Computed values

When Mg2PtCu (P4/mmm) is calculated with r2SCAN, the atomic volume is 15 Å3/atom.

We ran r²SCAN+rVV10 on Rb2PmHoS4 (P2/m) and found that its atomic volume is 28 Å3/atom.

When Cu6Au5Ga (Cmmm) is calculated with r2SCAN, the atomic volume is 14 Å3/atom.

We ran r2SCAN on Ba2Mg7H18 (P-1) and found that its atomic volume is 11 Å3/atom.

We ran r2SCAN on Hf4C2BiTe (P-6m2) and found that its atomic volume is 18 Å3/atom.

When Y5NiRu4 (P4/mmm) is calculated with r2SCAN, the atomic volume is 19 Å3/atom.

When C12H15ClN2O5 (P-1) is calculated with r²SCAN+rVV10, the atomic volume is 9 Å3/atom.

We ran r2SCAN on Ba5SrAu3 (P2/m) and found that its atomic volume is 48 Å3/atom.

We ran r²SCAN+rVV10 on Ag5BiCl12 (P-1) and found that its atomic volume is 25 Å3/atom.

Measurements on CuSO4 (Pnma) find a volume of 11.36 Å³/atom (diffraction). When CuSO4 (P-1) is calculated with r²SCAN+U, the atomic volume is 12 Å3/atom.

Experimentally, Rb3Au3Cl8 (C2/c) has a volume of 29.27 Å³/atom (diffraction). We ran r²SCAN+rVV10 on Rb3Au3Cl8 (C2/c) and found that its atomic volume is 28 Å3/atom.

When Bi2InSe4Cl (C2/m) is calculated with r²SCAN+rVV10, the atomic volume is 26 Å3/atom.

When MoSn2 (P6222) is calculated with r2SCAN, the atomic volume is 21 Å3/atom.

We ran r2SCAN on Na3PoF (Pm-3m) and found that its atomic volume is 21 Å3/atom.

When NaTl2HgCl5 (Cmc21) is calculated with r²SCAN+rVV10, the atomic volume is 27 Å3/atom.

When La4BiSb3 (I4/mmm) is calculated with r²SCAN+rVV10, the atomic volume is 35 Å3/atom.